{"formula": "Sb10Te3", "sg": "#166", "xc": "PET-OMat-S (machine-learned potential)", "volume [Å³ per atom]": 32.9, "expt.": "volume 30.84 Å³/atom (293 K, diffraction)"}
{"formula": "ZrHfPb2O6", "sg": "#225", "xc": "DFT-PBEsol", "density [g/cm³]": 9.228, "mean distance to the nearest neighbour [Å]": 2.228, "lattice constant a [Å]": 8.250, "mean distance from the Pb site to its 12 nearest neighbours [Å]": 2.917}
{"formula": "RuZnAs2", "sg": "#160", "xc": "MACE-MPA-0 (machine-learned potential)", "shear modulus (Hill average) [GPa]": 7.16, "Young's modulus (Hill average) [GPa]": 20.70, "elastic constant C11 [GPa]": 65.40, "elastic constant C12 [GPa]": 53.01, "elastic constant C13 [GPa]": 65.69, "elastic constant C33 [GPa]": 119.2}
{"formula": "AuAsP2Se7", "sg": "C2", "xc": "DFT-PBE", "calculated smallest direct gap [eV]": 0.713}